Computed values

crystal; symmetry; functional; remark; formation energy from the elements [eV atom⁻¹]; experiment
CrMoC2; P4/mmm; r²SCAN; -; 0.04; -
orthorhombic PtNi; Pmmn, #59; PBE; doubtful: it includes the strain energy of another functional's geometry; -0.03; PtNi (P4/mmm): formation enthalpy = -0.096 eV/atom (298 K, calorimetry)
cubic Cu3Ni; Pm-3m, #221; SevenNet-0 (machine-learned potential); -; 0.03; -
trigonal LaBiLu2O6; P-3m1, #164; PBE; doubtful; -2.96; -
tetragonal LaPdGa6; P4/mmm, #123; MACE-MPA-0 (machine-learned potential); -; -0.55; -
hexagonal Sr2AgAuP2; P-6m2, #187; PBE; -; -0.85; -
tetragonal Co2NiIn; I4/mmm, #139; rSCAN; doubtful: it includes the strain energy of another functional's geometry; 0.13; -
TiSn2Se6; C2/m; LAK; doubtful: it includes the strain energy of another functional's geometry; -0.55; -